{"formula": "cubic barium zirconate", "case": "-1% [001] uniaxial strain", "xc": "DFT-LDA", "mean electronic dielectric constant ε_∞": 4.921, "isotropically averaged refractive index n(λ → ∞)": 2.219, "signed birefringence (n_ε − n_ω)": 0.004, "experimental value": "unstrained BaZrO3 (Pm-3m): electronic permittivity = 4"}
{"formula": "molybdenum monoarsenide", "sg": "P-6m2", "case": "at the lattice parameters of MoP", "xc": "N12", "remark": "without LO-TO splitting", "maximum zone-center phonon frequency (no LO-TO splitting) [1/cm]": 383}
{"formula": "CuAgSb", "sg": "F-43m", "xc": "DFT (PBEsol)", "remark": "without LO-TO splitting", "maximum zone-center phonon frequency (no LO-TO splitting) [1/cm]": 183}
{"formula": "1T-vanadium diselenide", "case": "+3% [1-100]/[11-20] shear strain", "xc": "PBEsol+DMFT", "maximum PM-phase persistent d-shell moment [μB]": 0.628, "maximum instantaneous local moment of a d shell [μB]": 1.927, "quasiparticle mass enhancement 1/Z": 1.607}
{"formula": "ZnRh2Ir", "sg": "I-4m2", "xc": "hybrid DFT (HSE06)", "calculated E_g [eV]": 0.0}
{"formula": "ordered AlAs0.2Sb0.8", "sg": "Imm2", "case": "at 0.5 GPa", "xc": "PBEsol+D3(BJ)", "calculated minimum direct band gap [eV]": 0.913}
{"formula": "bcc tungsten", "xc": "r2SCAN+rVV10", "volume per atom [Å³ per atom]": 16, "experimental value": "volume = 15.85 Å³/atom (diffraction)"}
{"formula": "3R-molybdenum diselenide", "sg": "R3m", "case": "(0001) biaxial strain, ε = +1.2%", "xc": "r2SCAN+rVV10", "volume per atom [Å³ per atom]": 21}
{"formula": "AlYN2", "sg": "P3m1", "xc": "DFT (PBEsol)", "calculated E_g [eV]": 1.8}
{"formula": "NiPdLaP2", "sg": "I-4m2", "xc": "hybrid DFT (HSE06)", "softest optical mode frequency at q = 0 (negative if unstable) [1/cm]": 95.61}
{"formula": "ordered Ga0.25Al0.75P0.25As0.75", "sg": "Pm", "xc": "DD-RSH-CAM", "calculated E_g [eV]": 2.0}
{"formula": "SeP2O6F2", "sg": "P-3", "xc": "r2SCAN+D3(BJ)", "harmonic mean of the directional hole effective masses [m0]": 3.820}